DFT results

| crystal | symmetry | system | method | remark | result | observed |
|---|---|---|---|---|---|---|
| Au2CuSn3 | P312 | neutral Cu-on-Au antisite (next to 2 Cu and 6 Sn), 36-atom cell | vdW-DF | - | DOS near E$_{F}$ (about ±0.4 eV) 0.376 states/eV per atom | - |
| LiNbO3-type ZnPbO3 | R3c | neutral Pb vacancy, 40-atom cell | DFT-HSE06 | - | calculated widest band gap in the vicinity of the Fermi level 0.640 eV; calculated gap between the highest occupied and lowest unoccupied levels 0.000 eV; total spin magnetic moment of the cell 4 Bohr magnetons; maximum site-projected spin moment 0.725 Bohr magnetons | - |
| ZrY$_{2}$As$_{3}$ | I4/mmm | (110) face, film thickness 5.6 Å | DFT-HSE06 | - | DOS near E$_{F}$ (about ±0.2 eV) 0.226 states/eV per atom | - |
| SnPdRhHf | F$\bar{4}$3m | neutral vacancy on the Hf sublattice (V$_{Hf}$), pure-element reservoirs, 32-atom supercell | DFT-PBEsol | - | formation energy 2.15 eV | - |
| LaPt2PdSi2 | P-3m1 | - | PET-OMAD-S (machine-learned potential) | - | elastic stiffness constant C$_{44}$ 51.80 GPa; Voigt-Reuss-Hill Poisson ratio ν$_{VRH}$ 0.361; longitudinal wave velocity of the polycrystalline aggregate 4.304 km s⁻¹; shear sound speed (polycrystalline) 2.006 km s⁻¹; Debye characteristic temperature from elastic data 258.2 K | - |
| TlSe-type InGaTe2 | I4/mcm | (100) surface, 4.1 Å film | TM | doubtful: it includes the strain energy of another functional's geometry | surface energy 0.34 J/m^2 | - |
| PdRb$_{2}$H$_{4}$ | P4$_{2}$/mnm | - | SCAN | - | conduction-band effective mass 0.96 mₑ | - |
| stannite AZTS | - | W on the Sn site (W$_{Sn}$), substitution level 1/4 | DFT-PBEsol | doubtful | energy of substitution 1.27 eV | - |
| BeCs$_{2}$O$_{2}$ | C2/m | neutral vacancy on the Cs sublattice (V$_{Cs}$) (5-fold site), pure-element reservoirs, 30-atom supercell | MACE-MPA-0+D3(BJ) (machine-learned potential) | - | formation energy 1.94 eV | - |
| Sc2In2Al2GaN7 | Cm | - | DFT-HSE06 | - | calculated band-gap energy 3.07 eV | - |
| GaZnAgS$_{3}$ | Cm | (010) face, film thickness 3.8 Å | DFT-r2SCAN | - | calculated E$_{g}$^dir 2.646 eV | - |
| Co$_{5}$FeMn$_{6}$ | Immm | (001) face, film thickness 5.9 Å | DFT-r2SCAN | doubtful | electron work function 4.43 eV | - |
| yttrium vanadate | I4$_{1}$/amd | - | DFT-PBEsol | - | elastic stiffness constant C$_{44}$ 45.87 GPa; Voigt-Reuss-Hill Poisson ratio ν$_{VRH}$ 0.337; longitudinal wave velocity of the polycrystalline aggregate 6.925 km s⁻¹; shear sound speed (polycrystalline) 3.437 km s⁻¹; Debye characteristic temperature from elastic data 486.6 K | C44 48.3 GPa; YVO4 (I41/amd): Poisson's ratio 0.33 (single crystal, Nd-doped) |
| ordered CuIn$_{0.5}$Al$_{0.5}$Te$_{2}$ | I$\bar{4}$ | (100) face, film thickness 6.1 Å | HISS+SOC | - | calculated E$_{g}$^dir 1.660 eV | - |
| BaCo2B2 | I4/mmm | (101) surface, 13.7 Å film | r²SCAN+rVV10 | - | surface energy 1.93 J/m^2 | - |
| Zn$_{2}$Co$_{5}$Fe | I4/mmm | - | MS1 | - | calculated band-gap energy 0.00 eV | - |